DFT results

According to r²SCAN, KNi2Sn2 (I4/mmm) has a volume of 23 Å³/atom.
At the GGA-PBE level, Rh6UYB2 (Fm-3m, #225) shows a volume of 15 Å³/atom.
At the r²SCAN level, Ag2TeI6 (C2, #5) shows a volume of 41 Å³/atom.
According to r2SCAN+rVV10, BiAgOI2 (P21/m, #11) has a volume of 28 Å³/atom.
At the r²SCAN level, PbSO3 (Pnma, #62) shows a volume of 15 Å³/atom. In experiments on PbSO3 (P21/m), the volume is 14.77 Å³/atom (diffraction).
According to rev-vdW-DF2, As2Se3 (C2) has a volume of 26 Å³/atom. In experiments on As2Se3 (P21/c), the volume is 25.62 Å³/atom (diffraction).
According to r2SCAN+rVV10, CdRbF3 (Pm-3m, #221) has a volume of 17 Å³/atom.
At the r²SCAN level, Ti2CoSe4 (C2/m, #12) shows a volume of 19 Å³/atom.
According to r²SCAN, VAcO4 (I41/amd, #141) has a volume of 16 Å³/atom.
According to GGA-PBEsol, L12-ordered Pt3Ni has a volume of 14 Å³/atom.
At the r²SCAN level, BaCO3 (P41212) shows a volume of 15 Å³/atom. In experiments on BaCO3 (Pnma), the volume is 15.19 Å³/atom (diffraction).
At the r2SCAN+rVV10 level, Ta5C4S (R-3m, #166) shows a volume of 13 Å³/atom.
At the r2SCAN+rVV10 level, Ho5O5Br3Cl2 (P4/n, #85) shows a volume of 21 Å³/atom.
According to r²SCAN, SrCrHO2 (Ama2) has a volume of 12 Å³/atom.
According to r²SCAN, CdHg3Sb4 (P-1, #2) (spin polarisation off) has a volume of 30 Å³/atom.
At the r²SCAN level, MnF2 (Fd-3m, #227) shows a volume of 16 Å³/atom. As measured, MnF2 (P42/mnm) has a volume of 13.11 Å³/atom (diffraction).
At the HSE level, Mn2CaO4 (Fddd, #70) shows a volume of 12 Å³/atom. Experiment gives Mn2CaO4 (Pbcm) a volume of 10.82 Å³/atom (20 K, diffraction).
According to HSE, Pb3Cl5F (Imm2, #44) has a volume of 28 Å³/atom.
At the r2SCAN+rVV10 level, Th3C16 (C2, #5) (spin polarisation off) shows a volume of 11 Å³/atom.
According to rev-vdW-DF2, CuLiTe (R-3m, #166) has a volume of 21 Å³/atom.
At the r2SCAN+U level, Li4CoRuO6 (C2) shows a volume of 8 Å³/atom.
According to r²SCAN, GaNaH4 (Cmcm, #63) has a volume of 14 Å³/atom. In the lab, it shows a volume of 13.32 Å³/atom (diffraction).
At the r²SCAN level, AlGa3N4 (Pm, #6) shows a volume of 11 Å³/atom.
According to r2SCAN+rVV10, EuLi2GeS4 (I-42m, #121) has a volume of 20 Å³/atom.